compound, space group, case, lab value, functional, remark, result
ordered ZrGe₀.₅Si₀.₅O₄, I4̄, -, -, PBEsol, -, heat of formation -2.9 eV per atom
D022 TaAl₃, -, "(100) surface, 15.3 Å thick", "TaAl3 (phase not stated): work function = 3 eV (1500 K, approximate)", PBEsol, -, WF 4.4 eV
YAl₃P₄, Cm, -, -, vdW-DF-C09, -, volume 23 Å³/atom
ordered Sn₃Ge₁.₅Si₀.₅Pb, C2, -, -, PBEsol, -, calculated bandgap 0.0 eV
epsilon-GaSe, -, "isolated sheet, layer number N = 1", "GaSe (monolayer, P-6m2): band gap = 3.5 eV (monolayer, film, scanning tunnelling spectroscopy)", HSE06@PBE, -, calculated bandgap 2.9 eV
ordered Hf₀.₅Zr₀.₅O₂, P2₁, "(100) surface, 5.0 Å thick", -, PBEsol, -, electron affinity (EA) 3.9 eV
Ru₂Rh, C2/c, "(001) surface, 8.5 Å thick", -, PBEsol, doubtful: it includes the strain energy of another functional's geometry, surface energy per unit area 2.8 J m⁻²
WVSe₂Te₂, P6̄m2, "point defect As_Te, substituted fraction x = 1/8", -, MACE-MPA-0 (machine-learned potential), doubtful: it includes the strain energy of another functional's geometry, energy of substitution 0.2 eV
ZnTiO₂Cl₂, Pmm2, "isolated sheet, number of layers: 2", -, LDA+U, -, "calculated direct gap Eg,dir 1.575 eV"
ZnCdSe2, P-4m2, -, -, r2SCAN+D4, -, bulk modulus 26 GPa
Ta₂O₅, Cmmm, "point defect Ti_Ta, doped at 1 in 12, biaxially strained by +0.8% in the (001) plane", -, PBEsol, -, energy of substitution 1.8 eV
NaMoSO, R3m, "(112̄0) surface, 4.6 Å thick", -, PBEsol, -, WF 2.9 eV